First-principles data

[PET-OMat-S+D3(BJ) (machine-learned potential)] monoclinic Ba4Au2AsP (P2/m, No. 10): heat of formation = -0.84 eV/atom
[DFT (PBEsol)] rhombohedral KLiNb2S6 (R3, No. 146), biaxially strained by +3% in the (10-10) plane, cell otherwise fixed (remark: doubtful): electron effective mass = 1.12 m_0
[LAK] TaW2AlC2 (P63/mmc): near-Fermi-level density of states (DOS, window half-width ≈ 0.4 eV) = 0.491 states/eV per atom
[DFT (PBEsol)] MoFe3B4 (Cc): volume per atom = 8.4 A^3/atom
[rev-vdW-DF2] triclinic As4SO7 (P-1, No. 2), pressurized to 1.5 GPa: electron effective mass = 1.55 m_0
[DFT (r2SCAN)] hexagonal SrGa2P2 (P63/mmc, No. 194): unit cell dimension a = 3.908 Å, lattice parameter c = 16.91 Å, crystallographic density Dx = 4.293 g/cm3, average nearest-neighbor distance = 2.568 Å
[DFT (PBEsol)] VAg8 (I4/mmm), spins ferromagnetic: volume per atom = 16.6 A^3/atom
[SOGGA] tetragonal Al8As7Sb (I-42m, No. 121): electron effective mass = 0.30 m_0
[DFT (r2SCAN)] monoclinic LaY3Co2In2 (Cm, No. 8), (001) biaxial strain, ε = +2%: volume per atom = 25.3 A^3/atom
[PET-OMat-S (machine-learned potential)] orthorhombic GeMgSe2 (Cmc21, No. 36): heat of formation = -0.66 eV/atom
[rVV10] monoclinic C2N2O6S2 (C2/c, No. 15), pressurized to 1.5 GPa: lowest optical-branch frequency at the BZ center (negative for an imaginary mode) = 60.85 cm⁻¹
[r²SCAN+D3(BJ)] C8H4N2 (P21/c): volume per atom = 11.0 A^3/atom [experiment: volume = 11.77 Å³/atom (293 K, diffraction)]